Simulation summary

Calculations on a two-dimensional crystal of BiSbTe3 in R3m, rhombohedral (2-layer slab) with HSE06@PBE yield a theoretical band-gap energy of 0.69 eV. Calculations on ordered Sc0.25Al0.5In0.25N in Cm, monoclinic with PW91 (remark: doubtful: it includes the strain energy of another functional's geometry) yield an excess enthalpy over a mechanical mixture of C2/m Sc3InN4 and C2/m Al3InN4 of 47.29 meV atom⁻¹. Calculations on Al3PSb2(100) in Imm2, orthorhombic (d_slab = 6.3 Å) with LAK (remark: doubtful: it includes the strain energy of another functional's geometry) yield a γ_surf of 0.75 J/m2. With HSE06@PBE, we obtain for a two-dimensional crystal of ordered Hf0.5Zr0.5S2 in C2/m, monoclinic (2-layer slab) a theoretical min. direct gap of 2.003 eV. With RPBE, we obtain for monoclinic hafnium oxide(001) in P21/c, monoclinic (d_slab = 10.5 Å) an electron affinity χ of 2.53 eV. Experiment gives HfO2 (phase not stated) an electron affinity of 2.7 eV. Calculations on Cd3Mg3SeTe5 in P3m1, trigonal with DFT (PBE) yield a bulk modulus K of 36 GPa. With WC, we obtain for LiGaTe2 in R3m a theoretical largest gap near EF of 0.315 eV and a theoretical energy gap between occupied and unoccupied states of 0.000 eV. When LiGaTe2 (chalcopyrite, I-42d) is measured, the band gap is 2.31 eV. With WC, we obtain for ordered HgS0.2Se0.8(11-20) in R3m, rhombohedral (d_slab = 6.5 Å) (remark: doubtful: it includes the strain energy of another functional's geometry) a γ_surf of 0.21 J/m2. Calculations on Zn3SeTe2 in Cm with DFT (PBEsol) yield a lattice parameter along the a axis of 15.55 Å, a unit-cell parameter b of 4.189 Å, a lattice parameter c of 9.980 Å and a β angle of the conventional unit cell of 105.8 degrees. With SevenNet-l3i5 (machine-learned potential), we obtain for lanthanum aluminate in I4/mcm, tetragonal a mean atomic volume of 11.1 Å³/atom. In the lab, LaAlO3 (Pm-3m) shows a volume of 11.08 Å³/atom (diffraction). Calculations on Bi_Nb in WC-type niobium nitride (with 5.56% bismuth) with DFT (PBEsol) yield a lattice parameter along the a axis of 2.952 Å, a lattice parameter c of 2.888 Å, an average distance from the dopant site to its 6 nearest neighbors of 2.420 Å and an atomic volume change ΔΩ/Ω0 of 2.247 %. With r2SCAN meta-GGA, we obtain for Zr_W (next to 4 Ge and 6 Si) in WSiGe in Pmmn, orthorhombic (with 25% zirconium) a near-Fermi-level density of states (DOS, window half-width ≈ 0.4 eV) of 0.231 states/eV per atom. With DFT-LDA, we obtain for a two-dimensional crystal of cadmium chloride in R-3m, rhombohedral (4-layer slab) a theoretical min. direct gap of 3.307 eV. When bulk CdCl2 (R-3m) is measured, the band gap is 6.4 eV (single crystal, near-normal-incidence reflectance). Calculations on a two-dimensional crystal of Ni2CuI6 in C2/m, monoclinic (1-layer) with PBE+D3(BJ) (remark: not the ground state) yield a cleaving energy of 0.30 J/m2. Calculations on a neutral H interstitial in Mg2SiO4 in Fd-3m (28-atom cell, from the pure elements) with DFT (PBEsol) yield a defect formation energy of 4.02 eV. With SevenNet-0 (machine-learned potential), we obtain for neutral Mg_Zn in ordered Mg0.75Zn0.25O in R-3m, rhombohedral (32-site supercell, all Δμ = 0 relative to the elemental phases) a defect formation energy of -2.78 eV.